Calculated properties

Q: What does AMSET without the carriers' screening of phonons (r²SCAN's bands fitted to HSE06's, with spin-orbit coupling) give for Y₂Bi₄O₈Te (space group P4/mmm, no. 123) (temperature: 900, bands: hse06, carriers: electrons, doping: 19)?
A: The electron mobility at 900 K (AMSET) is 13 cm²/Vs, the electron mobility μe at 900 K along the second-highest-mobility axis (AMSET) is 16 cm²/Vs, the fraction of electron scattering due to polar phonons in the pure crystal at 900 K is 98 %, the polar optical phonon scattering rate of electrons in the pure crystal at 900 K is 390.7 per ps, the μe (n = 10¹⁹ cm⁻³, 900 K, AMSET) is 12 cm²/Vs and the electrical conductivity σ calculated with AMSET for 10¹⁹ cm⁻³ electron doping at 900 K is 21 S/cm.

Q: What does r2SCAN give for Pd₃S₄ (space group Pm3̄n, no. 223) (remark: the magnetic order is undecided)?
A: The total magnetic moment per atom is 0.28 μ_B/atom.

Task: estimate the r²SCAN+rVV10 result for the (101̄3) AcZnIn surface (space group P6₃mc, no. 186).
Answer: specific surface energy 1.10 J/m2

Task: estimate the HSE06+D3 result for tellurium dioxide (TeO₂) (space group Pbca, no. 61).
Answer: average volume per atom 14.3 Å³ per atom
Measurements on it find a volume of 15.36 Å³/atom (diffraction).

Task: estimate the r2SCAN result for the (21̄1̄3) Zr₆Ti₂Re surface (space group R3̄, no. 148).
Answer: specific surface energy 1.73 J/m2

Q: What does r²SCAN+rVV10 give for the (001) surface of CdBe2Te3 (space group P42/mnm)?
A: The specific surface energy is 0.40 J/m2.

Task: estimate the Meep, on r²SCAN result for Pt3Ga3Si4 (space group Im-3m).
Answer: 365 nm extinction ratio as a wire-grid polarizer 43.9 dB and transmission of the wire grid at 365 nm 62 %

Q: What does r2SCAN give for Ba2AgSc2Ge2VO12 (space group I41/acd)?
A: The ρ_calc is 5.13 g/cm³, the energy above the convex hull of competing phases is 87 meV/atom and the cohesive energy Ec is 5.73 eV/atom.

Task: estimate the HSE06, with r²SCAN's spin-orbit correction result for MgGa₂SnAs₄ (space group I4̄, no. 82) (wavelength: 1000, thickness: 2500, diameter: 30, bias: 5, gap: HSE06, bands: semilocal).
Answer: theoretical band gap energy Eg of the photodiode material 0.88 eV

Q: What does isotropic Eliashberg theory in r²SCAN give for Ti₃Nb₂C₃N₂ (space group R3m, no. 160)?
A: The superconducting Tc within the isotropic approximation to Eliashberg theory is 0.0 K.

Task: estimate the r2SCAN result for Ca2Au2Pb (space group P4/mbm).
Answer: formation energy from the elements -0.77 eV/atom

Q: What does r²SCAN+rVV10 give for BiHgO2Cl (space group Pnma)?
A: The formation energy from the elements is -1.02 eV/atom.

Task: estimate the r2SCAN result for the (10-11) surface of CoTe (space group P63/mmc).
Answer: specific surface energy 0.47 J/m2

Q: What does Boltzmann equation in r²SCAN give for chalcopyrite zinc germanium nitride (temperature: 300)?
A: The average lattice thermal conductivity at room temperature (r2SCAN) is 64.2 W/(m·K), the 300 K lattice thermal conductivity (LTC) in the lowest-κ direction from r2SCAN Boltzmann transport calculations is 61.64 W/(m·K), the κph anisotropy ratio (max/min, 300 K, r2SCAN-BTE) is 1.12, the average relative linewidth ⟨Γ/ω⟩ at room temperature from the r2SCAN phonon Boltzmann equation is 0.65 % and the proportion of κL due to wave-like phonon tunnelling at room temperature (Boltzmann equation, r2SCAN) is 0.51 %.

Q: What does r²SCANh give for Ti3SnPo4O16 (space group C2)?
A: The theoretical bandgap is 3.64 eV.

Task: estimate the r2SCAN result for the (113̄) double perovskite Sr₂InSbO₆ surface.
Answer: specific surface energy 1.38 J/m2

Task: estimate the HSE06, on the structure from r²SCANh result for ZnSiSb₂ (space group I4̄2d, no. 122).
Answer: HSE06 electronic dielectric constant 12.88

Task: estimate the r²SCAN+rVV10 result for MgHgZn₂Se₄ (space group I4̄2m, no. 121).
Answer: modulus of rigidity (G) 21 GPa and Young's modulus E 55 GPa

Q: What does r2SCAN give for LuHfInN (space group P6₃mc, no. 186)?
A: The 300 K resistivity of 8-nm-wide square nanowires calculated with the r²SCAN functional is 20.5 μΩ-cm.

Q: What does Boltzmann equation in PET-MAD, on a structure that the potential relaxed and DFT didn't give for MgTiTeO₆ (space group P4₂nm, no. 102) (temperature: 300)?
A: The relative weight of the Wigner coherence term in κ_lat at room temperature (BTE with an ML interatomic potential) is 3.64 %, the four-phonon scattering fraction for heat-carrying phonons at room temperature (BTE, MLIP) is 2.5 %, the MLIP-BTE mean free path Λ50 at 50% thermal conductivity accumulation at room temperature is 59.0 nm, the lattice contribution to the a-axis thermal conductivity at room temperature (MLFF + BTE) is 13.37 W/(m·K), the MLIP-based phonon thermal conductivity in the b direction at room temperature from Boltzmann transport theory is 13.37 W/(m·K) and the κL,c(300 K) from MLIP + phonon BTE is 13.57 W/(m·K).

Task: estimate the r2SCAN result for LaPr₄Ga (space group P4/mmm, no. 123) (remark: 4f moments left out).
Answer: total magnetic moment per atom 0.00 μ_B/atom

Q: What does r2SCAN give for TiNbC2 (space group R-3m) (spin-orbit: if heavy)?
A: The electrical resistivity due to phonon scattering at room temperature in the direction of highest conductivity (r²SCAN plus any spin-orbit coupling correction) is 18.11 μΩ-cm, the ρ_max/ρ_min over directions (r2SCAN, SOC-corrected where applicable) is 1.06, the phonon contribution to the resistivity at 77 K from Ziman's formula with the r2SCAN functional and any spin-orbit coupling (SOC) correction is 1.41 μΩ-cm, the phonon-limited temperature coefficient of resistivity α (300 K) is 0.465 % per K, the Drude relaxation time at room temperature (r2SCAN, with any spin-orbit correction) is 7.4 fs and the r2SCAN plasma energy including any spin-orbit correction is 5.92 eV.

Q: What does r²SCAN+rVV10 give for ordered GeSe₀.₅S₀.₅ (space group Pmn2₁, no. 31)?
A: The formation energy from the elements is -0.24 eV/atom.

Task: estimate the r²SCAN+rVV10 result for Zn₂BeSe₃ (space group Cmc2₁, no. 36).
Answer: formation energy from the elements -0.86 eV/atom

Task: estimate the r²SCAN+rVV10 result for the (102) Zn₃BeSe₄ surface (space group I4̄2m, no. 121).
Answer: specific surface energy 0.58 J/m2

Task: estimate the r²SCAN+rVV10 result for PbPoTe (space group Fmmm).
Answer: average volume per atom 34.3 Å³ per atom

Q: What does r2SCAN give for Ru4SnGe3 (space group R3)?
A: The average volume per atom is 15.1 Å³ per atom.

Q: What does r²SCAN+rVV10 with independent particles and HSE06's gap, at 589 nm give for Ba₃Ti₃O₆(BO₃)₂ (space group P6̄2m, no. 189)?
A: The optical birefringence at λ = 589 nm (provided ħω is below the direct bandgap) is 0.154 and the sub-direct-gap refractive index n(589 nm) is 2.11.

Q: What does HSE06 give for potassium aluminate (KAlO₂) (space group Pna2₁, no. 33)?
A: The theoretical min. direct gap is 5.77 eV.

Task: estimate the r2SCAN result for Ca4IrIn (space group C2/c).
Answer: ρ_calc 4.39 g/cm³, energy above the convex hull of competing phases -9 meV/atom, cohesive energy Ec 3.41 eV/atom and DOS at EF 0.39 per eV per atom

Task: estimate the r2SCAN result for magnesium ditelluride (MgTe₂) (space group Pnnm, no. 58) (temperature: 300).
Answer: c-axis phonon thermal conductivity κph at room temperature (Boltzmann transport equation, r²SCAN meta-GGA) 4.93 W/(m·K)

Q: What does optB86b-vdW give for ZnRe2O8 (space group P-3m1)?
A: The total magnetic moment per atom is 0.00 μ_B/atom.